Simulation summary

At the DFT-HSE06 level, MgHgSi2P4 (space group I-4, No. 82) shows a calculated minimum direct band gap of 2.168 eV and a hole eff. mass (directional harmonic avg.) of 0.371 mₑ. According to PBEsol+DMFT, NiH3 (space group Pm-3m, No. 221) has a largest paramagnetic-state d-shell local moment at long times of 0.049 μ_B, a largest equal-time local magnetic moment of any d shell of 1.024 μ_B and a mass enhancement m*/m of 1.200. According to DFT-r2SCAN, RbNiO6I (space group P312, No. 149) (on the lattice of KNiO6I) has a G_Hill of 38.83 GPa, an aggregate Young's modulus Y (VRH) of 101.0 GPa, a C11 of 198.6 GPa, a C12 of 84.66 GPa and a C13 of 45.85 GPa. According to GAM, TaCoSi (space group Pnma, No. 62) has a DOS within ~0.4 eV of E_F of 0.480 states/eV per atom. According to r2SCAN+D3(BJ), LuCl3 (space group Pmmn, No. 59) has a median optical transition energy of 9.364 eV. At the DFT-HSE06 level, PbZrN2 (space group I-42d) shows a mean atomic volume of 18.5 Å³ per atom. According to DFT-r2SCAN, Al4Zr2C5 (space group R-3m, No. 166) (+1% uniaxial strain along [1-100]) has a mean atomic volume of 12.1 Å³ per atom. As measured, unstrained Al4Zr2C5 (R3m) has a volume of 11.86 Å³/atom (diffraction). At the MACE-MPA-0 (machine-learned potential) level, Bi2Sb2Se3Te3 (space group Pm) shows a G_Hill of 6.80 GPa, an aggregate Young's modulus Y (VRH) of 18.45 GPa, a ν (Hill average) of 0.357, a v_L (polycrystal) of 2.155 km/s, a polycrystalline shear wave velocity of 1.016 km/s and a θ_D^el of 106.9 K. At the DFT-PBEsol level, Mn3Co2PtNi2 (space group Fmm2) (-1.2% biaxial strain in the (001) plane) (remark: doubtful) shows a net spin moment of 0.00 μB per atom. At the DFT-r2SCAN level, GaIn4AsSb4 (space group R3m) (+1% uniaxial strain along [0001]) shows a DOS within ~0.2 eV of E_F of 0.057 states/eV per atom, a strain energy E_s of 0.782 meV atom⁻¹ and a stress along the uniaxial loading direction (positive for tension) of 0.788 GPa. According to DFT (LDA), RbAg3I6 (space group Cmmm, No. 65) (at 3 GPa) has a DOS within ~0.2 eV of E_F of 0.568 states/eV per atom. According to SCAN+rVV10, Hf4Zr2InBi2 (space group Amm2, No. 38) has a DOS within ~0.2 eV of E_F of 0.363 states/eV per atom.